First-principles data

We ran r2SCAN on Sr24Ca7PdO32 [R3m] and found that its density is 4.76 g/cm³, its energy above competing phases is 63 meV/atom and its cohesive energy is 5.29 eV/atom.
We ran r2SCAN on CdNi₄O₈ [R3̄m, #166] and found that its shear modulus is 55 GPa and its Young's modulus is 143 GPa.
We ran r2SCAN on Ca4Al6O13 [I-43m] and found that its volume is 14.8 Å³ per atom. When it is measured, the volume is 15.12 Å³/atom (diffraction).
We ran r2SCAN on Sn₂WO₅ [P2₁/c, #14] and found that its shear modulus is 15 GPa and its Young's modulus is 37 GPa.
When a (102)-oriented stannite Cu₂ZnGeS₄ surface is calculated with HSE06, as a correction to r²SCAN+rVV10, the ionisation energy by HSE06 is 6.01 eV and the electron affinity by HSE06 is 4.15 eV.
We ran r2SCAN on a (210)-oriented Mo₃PdPtN surface [P2₁3, #198] and found that its work function is 4.23 eV.
We ran r²SCAN+rVV10 on a (010)-oriented γ-Sr₂GeSe₄ surface and found that its surface energy is 0.56 J/m².
When Fe₄CoIn₂ [R3̄m, #166] is calculated with r2SCAN, the volume is 14.1 Å³ per atom.
We ran HSE06, as a correction to r²SCAN+rVV10 on a (001)-oriented anti-Ruddlesden-Popper Ba₄Bi₂O surface (remark: the crystal distorts in a learned potential) and found that its ionisation energy by HSE06 at the most stable face is 3.67 eV and its electron affinity by HSE06 is 2.61 eV.
When a (110)-oriented face-centered cubic Rh surface is calculated with r²SCAN+rVV10, the work function is 4.58 eV. In the lab, it shows a work function of 4.8 eV ((110) face).
When Ti₃O₂ [R3̄c, #167] is calculated with r2SCAN, the density is 5.25 g/cm³, the energy above competing phases is 55 meV/atom, the cohesive energy is 6.21 eV/atom and the states at Fermi level is 0.25 per eV per atom.
We ran RPBE on a (001)-oriented TiNb₂C surface [C2/m, #12] (remark: on the Ti side of (001), with the saddle 2.89 eV below the gas) and found that its barrier to splitting gaseous N2 in RPBE is 0.00 eV.